DFT results

Within PBEsol, hcp elemental cadmium (at 2 gigapascals) is found to have a basal-plane ρλ of 12.49 10⁻¹⁶ Ω m² and a ρ_0λ along c of 10.42 10⁻¹⁶ Ω m².

Sc₂O₃ (scandium sesquioxide) (No. 167) was studied in HSE06, where its calculated lowest direct band-gap energy E_dir equals 6.146 eV. In experiments on Sc2O3 (bixbyite, Ia-3), the band gap is 6.3 eV.

Within r2SCANh, Pd3Nb2S8 (Pbam) (-0.75% biaxial strain in the (001) plane) is found to have a calculated energy gap of 1.36 eV.

Within PBE+U, Sr3FeSi5O14 (P1) is found to have a lattice constant a of 5.080 Å, a lattice parameter b of 8.212 Å and a length of lattice vector c of 8.224 Å.

Within PBE+U, Mn₂OSe (No. 166) is found to have a magnetization M of 2.45 Bohr magnetons per atom.

TiGe (No. 216) was studied in HSE06, where its calculated lowest direct band-gap energy E_dir equals 0.751 eV.

Within revPBE, δ-tungsten mononitride (No. 187) ((112̄0)-plane biaxial strain: -1%) is found to have a V/N of 10.3 Å3/atom. In the lab, unstrained WN (P-6m2) shows a volume of 10.23 Å³/atom (diffraction).

Within PBEsol, Mg₂SrCO (No. 156) ((101̄0)-plane biaxial strain: -0.8%) is found to have a length of lattice vector c of 6.354 Å, a ρ_calc of 3.563 g/cc, an avg. NN distance r_NN of 2.306 Å, a shortest Mg nearest-neighbour distance of 2.216 Å, a longest Mg–X distance (X = first-shell neighbor) of 2.243 Å and a (101̄0) out-of-plane strain of 0.509 %.

Within PBE, Al₂Ga₃Sb₅ (No. 119) (remark: doubtful: the gap is so narrow that the bands may be inverted) is found to have an effective mass of electrons of 0.02 m_0.

rock-salt NbC (Fm-3m) was studied in PBE, where its ρ_calc equals 7.720 g/cc, its avg. NN distance r_NN equals 2.243 Å, its lattice constant a equals 4.486 Å and its ⟨d_NN⟩ (Nb site, 6-fold coordination) equals 2.243 Å. Measurements on it find a density of 7.82 g/cm³ (cubic, theoretical (fully dense)) and a = 4.469 Å (NaCl type, 293 K).

Within LDA, AlGa₄Sb₅ (No. 119) is found to have a bulk modulus of 56 GPa.

Ga₂S₂Te (No. 109) ((001) in-plane biaxial strain of +2.4%, no out-of-plane cell relaxation) was studied in LDA (remark: doubtful), where its effective mass of electrons equals 0.20 m_0.